Simulation summary

crystal	space group	case	experiment	functional	mean atomic volume [Å^3/atom]
HfZrTi2N4	Pmmm	-0.8% biaxial strain in the (010) plane	-	DFT-PBE	11
Ag2S	Fm-3m	-	Ag2S (P21/c): volume = 17.97 Å³/atom (diffraction)	DFT-r2SCAN	20